Cd2SSe (P3m1); GGA-PBEsol; V/N: 26 Å^3/atom
trigonal YInAlN<sub>3</sub> (P3m1, no. 156), -3% biaxial strain in the (0001) plane; MACE-MPA-0 (machine-learned potential); V/N: 12 Å^3/atom
orthorhombic B<sub>5</sub>N<sub>2</sub>As<sub>3</sub> (Imm2, no. 44), at 8 GPa; PET-OMat-S (machine-learned potential); V/N: 10 Å^3/atom
Cs2CdSeSO6 (R3m); DFT-LDA; V/N: 17 Å^3/atom
orthorhombic Te<sub>2</sub>V<sub>2</sub>O<sub>9</sub> (Fdd2, no. 43), +2% biaxial strain in the (001) plane; PET-MAD-S 1.6 (machine-learned potential); V/N: 14 Å^3/atom; vs measured: unstrained Te2V2O9 (Fdd2): volume 13.21 Å³/atom (diffraction)
tetragonal BiScO<sub>3</sub> (P4mm, no. 99); GGA-PBEsol; V/N: 14 Å^3/atom; vs measured: BiScO3 (C2): volume 13.73 Å³/atom (diffraction)
orthorhombic Mn<sub>5</sub>SnGe<sub>2</sub> (Pbam, no. 55); GGA-PBE; V/N: 14 Å^3/atom
monoclinic PbSe<sub>2</sub>O<sub>5</sub> (P2<sub>1</sub>/c, no. 14); MACE-MPA-0 (machine-learned potential); V/N: 18 Å^3/atom; vs measured: volume 15.58 Å³/atom (295 K, diffraction)
trigonal MoSiC<sub>2</sub> (P3m1, no. 156); PET-OMat-S (machine-learned potential); V/N: 12 Å^3/atom
orthorhombic Pt<sub>2</sub>GeSi (Pmc2<sub>1</sub>, no. 26); PET-OMat-S (machine-learned potential); V/N: 16 Å^3/atom
SnGeSiO6 (P2); rigid-ion Morse (force field); V/N: 18 Å^3/atom
orthorhombic CaSbBr (Fdd2, no. 43); PET-MAD-S 1.6 (machine-learned potential); V/N: 32 Å^3/atom
delta-MoC; r²SCAN; V/N: 10 Å^3/atom
tetragonal GeBi<sub>2</sub>Te<sub>4</sub> (I-4m2, no. 119); PET-OMat-S (machine-learned potential); V/N: 34 Å^3/atom; vs measured: GeBi2Te4 (R-3m): volume 29.61 Å³/atom (diffraction)
K4BiSbO5 (Amm2); PBEsol+D3; V/N: 21 Å^3/atom
orthorhombic TlAsI<sub>4</sub> (Cmmm, no. 65); PET-OMAD-S (machine-learned potential); V/N: 41 Å^3/atom
trigonal MgGeN<sub>2</sub> (P3m1, no. 156), -1.5% uniaxial strain along [0001]; r²SCAN; V/N: 12 Å^3/atom
rhombohedral Li<sub>2</sub>BiNbO<sub>6</sub> (R-3, no. 148); GGA-PBE; V/N: 12 Å^3/atom
rhombohedral AlF<sub>3</sub>; PET-OMat-S (machine-learned potential); V/N: 12 Å^3/atom; vs measured: volume 10.90 Å³/atom (diffraction)
orthorhombic KAuZrS<sub>3</sub> (Cmcm, no. 63); PET-OMAD-S+D3(BJ) (machine-learned potential); V/N: 21 Å^3/atom
trigonal TlIn<sub>2</sub>P<sub>3</sub> (P3m1, no. 156); SevenNet-l3i5 (machine-learned potential); V/N: 27 Å^3/atom
RuCo2NiSi8 (C2/m), -0.5% biaxial strain in the (010) plane; GGA-PBE; V/N: 13 Å^3/atom
trigonal BaZrS<sub>3</sub> (P3m1, no. 156); optB88-vdW; V/N: 26 Å^3/atom
cubic YTi<sub>3</sub>N<sub>4</sub> (Pm-3m, no. 221); GFN1-xTB (tight binding); V/N: 9 Å^3/atom
orthorhombic SnGeSi<sub>2</sub>O<sub>8</sub> (Imm2, no. 44), +1% uniaxial strain along [010]; optB88-vdW; V/N: 10 Å^3/atom
MgHgSe2 (P4/mmm), at 1.5 GPa; r²SCAN; V/N: 22 Å^3/atom
tetragonal Fe<sub>2</sub>Mn (I4/mmm, no. 139), -3% uniaxial strain along [110]; GGA-PBEsol (remark: doubtful); V/N: 10 Å^3/atom
rhombohedral Y<sub>4</sub>CdAs<sub>4</sub>S (R3m, no. 160), +1% uniaxial strain along [0001]; GGA-PBE; V/N: 33 Å^3/atom
4H-GeC, started as P63mc; GGA-PBEsol; V/N: 12 Å^3/atom
AuCuIn (P3m1); MACE-MPA-0 (machine-learned potential); V/N: 18 Å^3/atom
orthorhombic Zr<sub>2</sub>NbN<sub>3</sub> (Immm, no. 71), +1.2% biaxial strain in the (001) plane; PET-MAD-S 1.6 (machine-learned potential); V/N: 12 Å^3/atom
orthorhombic W<sub>5</sub>Mo<sub>2</sub> (Fmmm, no. 69); GGA-PBE; V/N: 16 Å^3/atom